* PbHgSi2P4 in I-4: PBEsol D_calc 5.658 g cm⁻³, average nearest-neighbor distance ⟨dNN⟩ 2.363 Å, lattice constant a 6.242 Å, lattice parameter c 8.858 Å, average distance from the Pb site to its 4 nearest neighbors 2.830 Å
* TiAu₄ in I4/m, #87, +1.5% uniaxial strain along [100]: r2SCAN mean density of states in a window of roughly ±0.2 eV centred on EF 0.626 states/eV per atom
* NaLi₃PtO₄ in P1, #1: r2SCAN D_calc 5.055 g cm⁻³, average nearest-neighbor distance ⟨dNN⟩ 1.954 Å, lattice constant a 5.092 Å, b-axis lattice constant 5.305 Å, lattice parameter c 7.722 Å
* ZnB₂GeO₆ in R3̄, #148: MACE-MPA-0 (machine-learned potential) lowest zone-center optical phonon frequency (negative if imaginary) 157.1 cm⁻¹
* Ba₂SrZr₂TiO₉ in P3̄m1, #164, on the lattice of Ba2SrZr2PbO9: PBEsol calculated bandgap 2.38 eV
* RbPrS₂ in R3̄m, #166, +1.5% biaxial strain in the (0001) plane: PET-OMat-S (machine-learned potential) average volume per atom 30.9 A^3/atom; vs measured: unstrained RbPrS2 (R-3m): volume = 29.44 Å³/atom (293 K, diffraction)
* C₂₆H₁₈N₄Ni in Cmc2₁, #36, at 4.5 GPa: r²SCAN+rVV10 maximum first-shell bond length around carbon 1.426 Å, relative volume change -14.95 %
* RuCo₃Ag in R3m, #160, at 8 GPa: r2SCAN total magnetic moment per atom 1.29 μB per atom
* TaAl₈ in I4/mmm, #139: r2SCAN mean density of states in a window of roughly ±0.2 eV centred on EF 0.535 states/eV per atom
* dreyerite (BiVO₄), +1.5% uniaxial strain along [001]: HSE06 calculated bandgap 3.83 eV
* BaTl₂Se₂O₈ in R3̄m, #166: LAK hole effective mass (harmonic mean over directions) 2.589 m_0
* PtRhNiAl₃ in P4mm, #99: r2SCAN lattice constant a 2.938 Å, lattice parameter c 9.128 Å, D_calc 9.220 g cm⁻³, average nearest-neighbor distance ⟨dNN⟩ 2.544 Å, shortest Pt–X distance (X in the first shell) 2.641 Å, maximum first-shell bond length around platinum 3.131 Å
* TaMoAsP in Imm2, #44, +1.5% uniaxial strain along [100]: PBEsol+DMFT largest long-lived d-shell local moment in the paramagnetic state 0.071 Bohr magnetons, largest instantaneous d-electron local moment 1.740 Bohr magnetons, quasiparticle mass enhancement factor m*/mb 1.052
* Cd₃Hg₂ZnSe₆ in P3m1, #156: TASK hole effective mass (harmonic mean over directions) 0.283 m_0
* Sr₃Mg₂As₄ in C2/m, #12: PBEsol ΔEf -0.98 eV/atom
* MgLaFe in C2/m, #12, at 2 GPa: r2SCAN lattice constant a 13.32 Å, b-axis lattice constant 3.899 Å, lattice parameter c 5.403 Å, D_calc 5.287 g cm⁻³, average nearest-neighbor distance ⟨dNN⟩ 2.477 Å, average distance from the Fe site to its 9 nearest neighbors 2.732 Å
* Cd₄ZnSeTe₄ in Cm, #8: PBEsol VRH shear modulus G 15.92 GPa, Young's modulus E in the Hill approximation 42.68 GPa, isotropic Poisson ratio (VRH) 0.341, polycrystalline longitudinal sound velocity 3.364 km/s, polycrystalline shear wave velocity 1.654 km/s
* Sc₂FeAlC in P4/mmm, #123: HSE06 calculated bandgap 0.00 eV
* CrFe₂Al in F4̄3m, #216: r²SCAN-L average volume per atom 12.4 A^3/atom
* Cs₂TaSBr₅ in I4mm, #107: r2SCAN calculated minimum direct energy gap 2.193 eV
* CrAsSiO in Pmmn, #59, spins parallel: PBEsol+SOC largest atomic spin magnetic moment 3.412 Bohr magnetons, maximum magnitude of the site-projected orbital moment 0.018 Bohr magnetons
* ZrTi3S8 in R-3m: HSE06+D3(BJ) ΔEf -1.62 eV/atom
* Ca₃PClBr₂ in P4/mmm, #123, on the lattice of Ca3AsClBr2: PBEsol calculated minimum direct energy gap 1.605 eV
* Ca₂Au₂AsSb in P3m1, #156, +1% biaxial strain in the (0001) plane: MACE-MPA-0 (machine-learned potential) ΔE vs. the undeformed cell 2.032 meV atom⁻¹, direction-averaged in-plane stress σip (positive for tension) 1.303 GPa
* Si₅Ge₄Sn in Imm2, #44: GFN1-xTB (tight binding) (remark: without LO-TO splitting) highest Γ-point phonon frequency 466 cm⁻¹
* MoPt3Cu2 in P4/mmm, -1% biaxial strain in the (001) plane: EAM (force field) average volume per atom 13.8 A^3/atom
* MgIrLi2 in P4/mmm: optB86b-vdW average volume per atom 14.8 A^3/atom
* Mn₄PdPtNi₄ in P4/m, #83: LDA (remark: without LO-TO splitting) highest Γ-point phonon frequency 289 cm⁻¹
* AlAuB4 in P6/mmm, at 12 GPa: r2SCAN mean density of states in a window of roughly ±0.2 eV centred on EF 0.121 states/eV per atom
* NaCd₄Bi₃ in P4/mmm, #123: MACE-MPA-0 (machine-learned potential) elastic stiffness constant C11 38.39 GPa, elastic stiffness constant C12 17.69 GPa, elastic stiffness constant C13 30.05 GPa, elastic stiffness constant C33 55.47 GPa, elastic stiffness constant C44 -3.33 GPa
* GdCoPbSi₂ in Fmm2, #42: r2SCAN mean density of states in a window of roughly ±0.4 eV centred on EF 0.365 states/eV per atom, spin polarisation of the electronic states near the Fermi level -1.87 %, largest atomic spin magnetic moment 6.798 Bohr magnetons
* BaHSeBr in P6₃mc, #186: r²SCANh calculated bandgap 4.11 eV